formula & space group & system & method & calculated direct band gap [eV] & observed \\
\hline
LiMgN (lithium magnesium nitride) & No. 62 & (001) facet, 10.0 Å film & GGA-PBEsol & 0.558 & bulk LiMgN (alloy, Fm-3m): band gap = 3.2 eV (photoacoustic spectroscopy) \\